Calculated properties

Q: What does AM05 give for body-centered cubic K (under 2 GPa)?
A: The calculated VBM–CBM gap is 0.00 eV.
In experiments on K (bcc, Im-3m) at ambient pressure, the band gap is 0 eV (a metal, no gap).

Q: What does PBE+D3(BJ) give for Ag₅CuSn₂ (space group Pm) (shear strain of +2.25% between the [001] and [010] directions)?
A: The calculated VBM–CBM gap is 0.00 eV.

Task: estimate the GW (G0W0@PBE) result for WMoS2Se2 (space group P-6m2) (+1% uniaxial strain along [1-100]) (remark: doubtful).
Answer: calculated VBM–CBM gap 1.24 eV
Experiment gives WMoS2Se2 (alloy, P63/mmc) an optical gap of 1.74 eV (nanostructure, UV-Vis absorbance).

Q: What does GLLB-SC give for GaAl2As3 (space group I-4m2) (on the lattice of GaAl2P3)?
A: The calculated VBM–CBM gap is 2.11 eV.

Q: What does r2SCAN meta-GGA give for In₂AlAs₃ (space group Imm2)?
A: The calculated VBM–CBM gap is 0.81 eV.

Q: What does r2SCAN meta-GGA give for Ca3Pb (space group Pm-3m) (+2% biaxial strain in the (110) plane)?
A: The calculated VBM–CBM gap is 0.00 eV.

Q: What does DFT (PBE) give for MnCoAlSi (space group F4̄3m) (uniaxial strain ∥ [111]: +0.75%)?
A: The calculated VBM–CBM gap is 0.00 eV.

Task: estimate the DFT (PBE) result for Cu2O (space group Pn-3m) (+1% biaxial strain in the (111) plane).
Answer: calculated VBM–CBM gap 0.46 eV
In the lab, unstrained Cu2O (Pn-3m) shows a band gap of 2.2 eV (direct).